We ran DFT-r2SCAN on InGaSc₂Al₄O₁₂ in P1̄, no. 2 and found that its volume is 10 Å³/atom.
When In₂AlGaTe₄ in P3m1, no. 156 is calculated with DFT (LDA), the volume is 31 Å³/atom.
When W₃SiC₄ in P4̄3m, no. 215 is calculated with DFT-PBEsol, the volume is 12 Å³/atom.
When Sr₃GaN₃ in P6₃/m, no. 176 is calculated with DFT-PBEsol, the volume is 19 Å³/atom. When it is measured, the volume is 19.25 Å³/atom (235 K, diffraction).
When AlH3 in Pnnm is calculated with PBEsol+D3(BJ), the volume is 10 Å³/atom. Measurements on it find a volume of 9.52 Å³/atom (293 K, diffraction).
We ran DFT-PBEsol on MoCrSi2 in P21 and found that its volume is 13 Å³/atom.
We ran DFT-PBE on wurtzite lithium chloride and found that its volume is 21 Å³/atom. In experiments on LiCl (Fm-3m), the volume is 17.00 Å³/atom (diffraction).
We ran DFT (LDA) on InGaAlN₃ in P2₁, no. 4 and found that its volume is 12 Å³/atom.
We ran PET-OMat-S (machine-learned potential) on NiAs-type nickel(II) telluride and found that its volume is 18 Å³/atom. In experiments on it, the volume is 18.45 Å³/atom (diffraction).
We ran DFT-PBEsol on HZO in P2₁2₁2₁, no. 19 and found that its volume is 11 Å³/atom.
When indium(III) antimonide-I is calculated with DFT-PBEsol, the volume is 34 Å³/atom. Measurements on InSb (F-43m) find a volume of 33.85 Å³/atom (diffraction).
When CaPbGe in F4̄3m, no. 216 is calculated with DFT-PBE, the volume is 31 Å³/atom.
When Zr₃WO₈ in P4̄m2, no. 115 is calculated with DFT-PBEsol, the volume is 11 Å³/atom.
When WTiO₄ in I4̄m2, no. 119 is calculated with DFT-PBEsol, the volume is 11 Å³/atom.
We ran SevenNet-l3i5 (machine-learned potential) on TiGeSi₂N₄O₂ in P1, no. 1 and found that its volume is 14 Å³/atom.
When Mn₂Al₅ in P4/mbm, no. 127 is calculated with DFT-PBE, the volume is 15 Å³/atom.
When Ga₅P₄As in Cm, no. 8 is calculated with MACE-MPA-0+D3(BJ) (machine-learned potential), the volume is 21 Å³/atom.
We ran PET-OMat-S (machine-learned potential) on Ga₆As₃PSb₂ in P1, no. 1 and found that its volume is 25 Å³/atom.
When MgZnO₂ in R3m, no. 160 is calculated with SevenNet-l3i5 (machine-learned potential), the volume is 12 Å³/atom.
When AlGa₅As₆ in P31m, no. 157 is calculated with GFN1-xTB (tight binding), the volume is 24 Å³/atom.
We ran DFT-r2SCAN on Pb₄TeS₃ in Pm3̄m, no. 221 and found that its volume is 29 Å³/atom.
When tolbachite (cupric chloride) in C2/m, no. 12 is calculated with PBE+D3(BJ), the volume is 22 Å³/atom. Measurements on it find a volume of 21.92 Å³/atom (diffraction).
When SnSiGe₂O₈ in P1̄, no. 2 is calculated with DFT-r2SCAN, the volume is 10 Å³/atom.
When Sn₃Ge₅ in P4̄3m, no. 215 is calculated with CHGNet 0.3.0 (machine-learned potential), the volume is 29 Å³/atom.